| compound | symmetry | case | measured | theory | remark | magnetic moment per atom [μB/atom] |
|---|---|---|---|---|---|---|
| CuBr<sub>2</sub> | - | 2D sheet | - | DFT (PBEsol) | - | 0.31 |
| Mn<sub>3</sub>Fe<sub>9</sub>Co<sub>4</sub> | Pmmm, no. 47 | +1.5% uniaxial strain along [001] | - | DFT (PBEsol) | - | 2.06 |
| MnB<sub>2</sub> | P6/mmm, no. 191 | at 5 GPa | MnB2 (AlB2 type, P6/mmm) at ambient pressure: saturation moment per atom = 0.0833 μB (bulk magnetic measurements) | DFT (LDA) | - | 0.00 |
| RuMnCoSi | F-43m, no. 216 | - | RuMnCoSi (alloy, Fm-3m): saturation moment per atom = 0.98 μB (3 K, vibrating sample magnetometry) | DFT (PBE) | - | 1.00 |
| Fe<sub>5</sub>CdO<sub>8</sub> | F-43m, no. 216 | at 6 GPa | - | LAK | - | 1.00 |
| V<sub>6</sub>O<sub>13</sub> | C2/m, no. 12 | -1.5% biaxial strain in the (001) plane | - | r2SCAN+rVV10 | - | 0.21 |
| Fe<sub>3</sub>Co<sub>6</sub>GeSi<sub>2</sub> | P-3m1, no. 164 | - | - | SCAN | - | 1.50 |
| MnTa | Pmmn, no. 59 | - | - | revPBE | not the ground state | 1.22 |
| MoCrB<sub>4</sub> | P6/mmm, no. 191 | - | - | DFT (PBEsol) | - | 0.00 |
| Sb<sub>2</sub>RuFeO<sub>6</sub> | Pmm2, no. 25 | - | - | LDA+U | doubtful | 0.32 |
| Tl<sub>3</sub>MnReO<sub>8</sub> | Cm, no. 8 | - | - | DFT (r2SCAN) | - | 0.00 |
| VSSe | P-6m2, no. 187 | +1% biaxial strain in the (0001) plane | - | r2SCAN+rVV10 | - | 0.31 |